| crystal | space group | system | theory | remark | result | measured |
|---|---|---|---|---|---|---|
| tungsten diarsenide | I4/mmm | - | PBE | - | D(E) averaged from about 0.2 eV below to about 0.2 eV above E_F 0.761 states/eV per atom; ⟨v_F⟩ 4.881 10⁵ m/s | - |
| SnBiSbSe4 | R3m | -2% uniaxial strain along [0001] | revTPSS | - | D(E) averaged from about 0.2 eV below to about 0.2 eV above E_F 0.373 states/eV per atom | - |
| L12 Al3Lu | - | +2% biaxial strain in (001), no Poisson relaxation | PBE | - | D(E) averaged from about 0.2 eV below to about 0.2 eV above E_F 0.378 states/eV per atom; energy relative to the unstrained structure 7.763 meV/atom; average in-plane normal stress (+ tensile, − compressive) 3.581 GPa | - |
| ReMoS4 | P-6m2 | - | LDA | - | D(E) averaged from about 0.2 eV below to about 0.2 eV above E_F 0.552 states/eV per atom | - |
| HfGeS4 | Cmmm | under 1 GPa | LAK | - | D(E) averaged from about 0.2 eV below to about 0.2 eV above E_F 0.095 states/eV per atom | - |
| Zr5C2N3 | R-3m | -1.5% biaxial strain in the (0001) plane | r2SCAN | - | D(E) averaged from about 0.2 eV below to about 0.2 eV above E_F 0.237 states/eV per atom; energy relative to the unstrained structure 9.639 meV/atom; average in-plane normal stress (+ tensile, − compressive) -8.212 GPa | - |
| FeSi2 | P4/mmm | - | PBEsol | - | D(E) averaged from about 0.2 eV below to about 0.2 eV above E_F 0.373 states/eV per atom; ⟨v_F⟩ 2.330 10⁵ m/s | - |
| cobalt | Fm-3m | - | PBE | - | D(E) averaged from about 0.2 eV below to about 0.2 eV above E_F 1.177 states/eV per atom; ⟨v_F⟩ 3.743 10⁵ m/s; electron spin polarization in an energy window around E_F -73.62 %; G_H 103.3 GPa; Hill-averaged Young's modulus 267.2 GPa; stiffness matrix element C11 297.4 GPa | Young's modulus = 199.7 GPa (β (fcc), 298 K), C11 = 225 GPa (298 K); Co (hcp, P63/mmc): shear modulus = 76.4 GPa |
| CrMoC2 | P63/mmc | +1% equibiaxial strain in (0001) | PBE | doubtful: the average over energy may be far from the value at the Fermi level itself, and can even change the other way | D(E) averaged from about 0.2 eV below to about 0.2 eV above E_F 0.324 states/eV per atom | - |
| MnCdSb2 | P4/nmm | - | AM05 | doubtful | D(E) averaged from about 0.2 eV below to about 0.2 eV above E_F 0.495 states/eV per atom | - |
| NiAs-type chromium monotelluride | P63/mmc | +1% strain applied along the [11-20] axis | PBEsol | - | D(E) averaged from about 0.2 eV below to about 0.2 eV above E_F 0.722 states/eV per atom; ⟨v_F⟩ 3.756 10⁵ m/s; electron spin polarization in an energy window around E_F 43.74 %; maximum site-projected spin moment 3.189 μ_B; energy relative to the unstrained structure 0.542 meV/atom; σ_uniaxial (tensile > 0) 0.781 GPa | unstrained CrTe (NiAs type, P63/mmc): ordered moment = 2.45 μB (for Cr) |
| SrPbNb2O6 | P4/mmm | - | optB86b-vdW | - | D(E) averaged from about 0.2 eV below to about 0.2 eV above E_F 0.319 states/eV per atom | - |
| PdRuMn6 | P-6m2 | +1.5% equibiaxial strain in (0001) | PBE | - | D(E) averaged from about 0.2 eV below to about 0.2 eV above E_F 1.113 states/eV per atom | - |
| Pt2Mo-type Ni2Mo | - | +1% equibiaxial strain in (001) | PBEsol | - | D(E) averaged from about 0.2 eV below to about 0.2 eV above E_F 0.716 states/eV per atom; ⟨v_F⟩ 3.897 10⁵ m/s; energy relative to the unstrained structure 3.330 meV/atom; average in-plane normal stress (+ tensile, − compressive) 4.637 GPa | - |
| L12 Cu3Au | - | +2% strain applied along the [001] axis | r2SCAN | - | D(E) averaged from about 0.2 eV below to about 0.2 eV above E_F 0.290 states/eV per atom; ⟨v_F⟩ 8.864 10⁵ m/s; energy relative to the unstrained structure 0.887 meV/atom; σ_uniaxial (tensile > 0) 1.834 GPa | - |
| NbZr2Hf2N5 | R3m | - | rev-vdW-DF2 | - | D(E) averaged from about 0.2 eV below to about 0.2 eV above E_F 0.320 states/eV per atom | - |
| MoTaS4 | - | freestanding sheet, +4.5% in-plane biaxial strain | PBE | - | D(E) averaged from about 0.2 eV below to about 0.2 eV above E_F 0.396 states/eV per atom; energy relative to the unstrained structure 55.03 meV/atom; mean normal membrane stress (tension positive) 5.871 N/m | - |
| Co2Ni2As3P | Pmm2 | at 20 GPa | PBE | - | D(E) averaged from about 0.2 eV below to about 0.2 eV above E_F 0.539 states/eV per atom | - |
| cubic tantalum carbide | - | - | r2SCAN+rVV10 | - | D(E) averaged from about 0.2 eV below to about 0.2 eV above E_F 0.301 states/eV per atom; ⟨v_F⟩ 10.03 10⁵ m/s; polarization-averaged intraband plasma energy 8.443 eV; directionally averaged resistivity–mean free path product 7.009 10⁻¹⁶ Ω m² | plasma energy = 7.9 eV (fit to optical phase data) |
| TiWSe2Te2 | P-6m2 | - | r2SCAN | - | D(E) averaged from about 0.2 eV below to about 0.2 eV above E_F 0.339 states/eV per atom | - |
| NbRuBa2O6 | P4/mmm | +1% strain applied along the [110] axis | WC | - | D(E) averaged from about 0.2 eV below to about 0.2 eV above E_F 0.332 states/eV per atom; electron spin polarization in an energy window around E_F -16.76 %; maximum site-projected spin moment 0.700 μ_B | - |
| FeCo3Ni | R3m | - | r2SCAN | - | D(E) averaged from about 0.2 eV below to about 0.2 eV above E_F 0.795 states/eV per atom; electron spin polarization in an energy window around E_F -67.35 %; maximum site-projected spin moment 2.827 μ_B | - |
| FeCo3PtNi3 | P-4m2 | +1.6% uniaxial strain along [001] | PBEsol | - | D(E) averaged from about 0.2 eV below to about 0.2 eV above E_F 1.049 states/eV per atom; electron spin polarization in an energy window around E_F -63.62 %; maximum site-projected spin moment 2.677 μ_B; energy relative to the unstrained structure 1.687 meV/atom; σ_uniaxial (tensile > 0) 2.861 GPa | - |
| Ti5CN4 | C2/m | +2.25% shear strain between [001] and [010] | PBEsol | - | D(E) averaged from about 0.2 eV below to about 0.2 eV above E_F 0.349 states/eV per atom; energy relative to the unstrained structure 3.350 meV/atom; τ 5.081 GPa | - |